Computed values

crystal  space group  method  result  measured
C8H12Ag2FeN4O2S2  P21/c  r2SCAN+rVV10  in-plane m_e* 0.89 mₑ; m*_DOS (electrons) 0.69 mₑ; effective density of states at the conduction band edge at 300 K 1.4e+19 per cm³; ΔE to next CB 0.21 eV; effective mass (holes) 15 mₑ; in-plane effective mass of holes 12 mₑ  -
C6H13CdNO9  P21  r2SCAN+rVV10  in-plane m_e* 0.87 mₑ; m*_DOS (electrons) 1.0 mₑ; effective density of states at the conduction band edge at 300 K 2.5e+19 per cm³; ΔE to next CB 0.11 eV; effective mass (holes) 6.3 mₑ; in-plane effective mass of holes 4.8 mₑ  -
C13H8CuN7S  P21/m  r2SCAN+rVV10  in-plane m_e* 28 mₑ; m*_DOS (electrons) 15 mₑ; effective density of states at the conduction band edge at 300 K 1.4e+21 per cm³; ΔE to next CB 0.00 eV; effective mass (holes) 1.7 mₑ; in-plane effective mass of holes 1.2 mₑ  -
Br6HfPu  C2/m  r2SCAN+rVV10  in-plane m_e* 0.49 mₑ; m*_DOS (electrons) 3.5 mₑ; effective density of states at the conduction band edge at 300 K 1.7e+20 per cm³; energy difference from the first conduction band to the next with the same spin 0.10 eV; effective mass (holes) 3.9 mₑ; in-plane effective mass of holes 2.9 mₑ  -
FeSb2Se4  C2/m  r2SCAN+rVV10  in-plane m_e* 1.5 mₑ; m*_DOS (electrons) 4.1 mₑ; effective density of states at the conduction band edge at 300 K 2.1e+20 per cm³; energy difference from the first conduction band to the next with the same spin 0.01 eV; effective mass (holes) 3.8 mₑ; in-plane effective mass of holes 3.8 mₑ  -
zirconium trisulfide  P21/m  r2SCAN+rVV10  in-plane m_e* 0.58 mₑ; m*_DOS (electrons) 1.3 mₑ; effective density of states at the conduction band edge at 300 K 3.7e+19 per cm³; ΔE to next CB 0.40 eV; effective mass (holes) 0.99 mₑ; in-plane effective mass of holes 0.73 mₑ  hole mass 0.49 m_e (along a, nano-ARPES)
C10H8CuN2O6V2  P-1  r2SCAN+rVV10  in-plane m_e* 21 mₑ; m*_DOS (electrons) 7.4 mₑ; effective density of states at the conduction band edge at 300 K 5.1e+20 per cm³; energy difference from the first conduction band to the next with the same spin 0.01 eV; separation between E_c↑ and E_c↓ 0.85 eV; hole DOS effective mass 13 mₑ  -
C10H8Br2CdN2  Pban  r2SCAN+rVV10  in-plane m_e* 3.9 mₑ; m*_DOS (electrons) 5.7 mₑ; effective density of states at the conduction band edge at 300 K 3.4e+20 per cm³; ΔE to next CB 0.00 eV; effective mass (holes) 1.3 mₑ; in-plane effective mass of holes 0.84 mₑ  -
Br6Ge2V  C2/m  r2SCAN+U+rVV10  in-plane m_e* 0.45 mₑ; m*_DOS (electrons) 0.76 mₑ; effective density of states at the conduction band edge at 300 K 1.7e+19 per cm³; energy difference from the first conduction band to the next with the same spin 0.25 eV; separation between E_c↑ and E_c↓ 0.03 eV; effective mass (holes) 1.5 mₑ  -
chromium tetrafluoride  P21/c  r2SCAN+U+rVV10  in-plane m_e* 14 mₑ; m*_DOS (electrons) 4.8 mₑ; effective density of states at the conduction band edge at 300 K 2.6e+20 per cm³; energy difference from the first conduction band to the next with the same spin 0.04 eV; separation between E_c↑ and E_c↓ 1.53 eV; effective mass (holes) 18 mₑ  -
diphosphorus trioxide  P21  r2SCAN+rVV10  in-plane m_e* 1.4 mₑ; m*_DOS (electrons) 3.1 mₑ; effective density of states at the conduction band edge at 300 K 1.4e+20 per cm³; ΔE to next CB 0.20 eV; effective mass (holes) 0.98 mₑ; in-plane effective mass of holes 0.79 mₑ  -
GaTe3Y  Ama2  r2SCAN+rVV10  in-plane m_e* 0.24 mₑ; m*_DOS (electrons) 0.33 mₑ; effective density of states at the conduction band edge at 300 K 4.9e+18 per cm³; ΔE to next CB 0.35 eV; effective mass (holes) 0.40 mₑ; in-plane effective mass of holes 0.29 mₑ  -
α-tin(II) sulfide  -  r2SCAN+rVV10  in-plane m_e* 0.20 mₑ; m*_DOS (electrons) 0.46 mₑ; effective density of states at the conduction band edge at 300 K 7.7e+18 per cm³; ΔE to next CB 0.72 eV; effective mass (holes) 0.48 mₑ; in-plane effective mass of holes 0.33 mₑ  hole mass 0.95 m_e (orthorhombic, density-of-states)
F12MnSb2  P-1  r2SCAN+U+rVV10  in-plane m_e* 0.78 mₑ; m*_DOS (electrons) 0.75 mₑ; effective density of states at the conduction band edge at 300 K 1.6e+19 per cm³; energy difference from the first conduction band to the next with the same spin 0.94 eV; effective mass (holes) 28 mₑ; in-plane effective mass of holes 19 mₑ  -
At2CaH2  C2/m  r2SCAN+rVV10  in-plane m_e* 0.60 mₑ; m*_DOS (electrons) 1.3 mₑ; effective density of states at the conduction band edge at 300 K 3.9e+19 per cm³; ΔE to next CB 1.13 eV; effective mass (holes) 1.2 mₑ; in-plane effective mass of holes 0.81 mₑ  -
C9H8MnO6  P21  r2SCAN+rVV10  in-plane m_e* 5.4 mₑ; m*_DOS (electrons) 5.1 mₑ; effective density of states at the conduction band edge at 300 K 2.9e+20 per cm³; energy difference from the first conduction band to the next with the same spin 0.00 eV; hole DOS effective mass 25 mₑ; effective DOS N_v (T = 300 K) 3.1e+21 per cm³  -
C12H12CoN10O2  Aea2  r2SCAN+rVV10  in-plane m_e* 6.0 mₑ; m*_DOS (electrons) 5.9 mₑ; effective density of states at the conduction band edge at 300 K 3.6e+20 per cm³; energy difference from the first conduction band to the next with the same spin 0.00 eV; separation between E_c↑ and E_c↓ 0.67 eV; effective mass (holes) 27 mₑ  -
ZnCr2F12  P-1  r2SCAN+U+rVV10  in-plane m_e* 12 mₑ; m*_DOS (electrons) 6.6 mₑ; effective density of states at the conduction band edge at 300 K 4.3e+20 per cm³; energy difference from the first conduction band to the next with the same spin 0.01 eV; separation between E_c↑ and E_c↓ 0.89 eV; effective mass (holes) 16 mₑ  -
Nd(HSeO3)(SeO3)·2H2O  P212121  r2SCAN+rVV10  in-plane m_e* 3.7 mₑ; m*_DOS (electrons) 4.4 mₑ; effective density of states at the conduction band edge at 300 K 2.3e+20 per cm³; ΔE to next CB 0.00 eV; effective mass (holes) 6.5 mₑ; in-plane effective mass of holes 7.0 mₑ  -
IrSbS4  C2/m  r2SCAN+rVV10  in-plane m_e* 0.48 mₑ; m*_DOS (electrons) 0.70 mₑ; effective density of states at the conduction band edge at 300 K 1.5e+19 per cm³; ΔE to next CB 0.75 eV; effective mass (holes) 0.89 mₑ; in-plane effective mass of holes 0.77 mₑ  -
Cl2Co2O3Se  P21/m  r2SCAN+U+rVV10  in-plane m_e* 15 mₑ; m*_DOS (electrons) 17 mₑ; effective density of states at the conduction band edge at 300 K 1.8e+21 per cm³; energy difference from the first conduction band to the next with the same spin 0.00 eV; effective mass (holes) 14 mₑ; in-plane effective mass of holes 14 mₑ  -
ZrSeS  P21/m  r2SCAN+rVV10  in-plane m_e* 0.57 mₑ; m*_DOS (electrons) 1.5 mₑ; effective density of states at the conduction band edge at 300 K 4.7e+19 per cm³; ΔE to next CB 0.00 eV; effective mass (holes) 0.72 mₑ; in-plane effective mass of holes 2.3 mₑ  -
Ti2I2BrCl  Pmn21  r2SCAN+U+rVV10  in-plane m_e* 7.2 mₑ; m*_DOS (electrons) 11 mₑ; effective density of states at the conduction band edge at 300 K 8.9e+20 per cm³; energy difference from the first conduction band to the next with the same spin 0.00 eV; effective mass (holes) 13 mₑ; in-plane effective mass of holes 9.4 mₑ  -
ordered SnSe0.5S0.5  P21/m  r2SCAN+rVV10  in-plane m_e* 0.23 mₑ; m*_DOS (electrons) 0.52 mₑ; effective density of states at the conduction band edge at 300 K 9.4e+18 per cm³; ΔE to next CB 0.69 eV; effective mass (holes) 0.38 mₑ; in-plane effective mass of holes 0.27 mₑ  -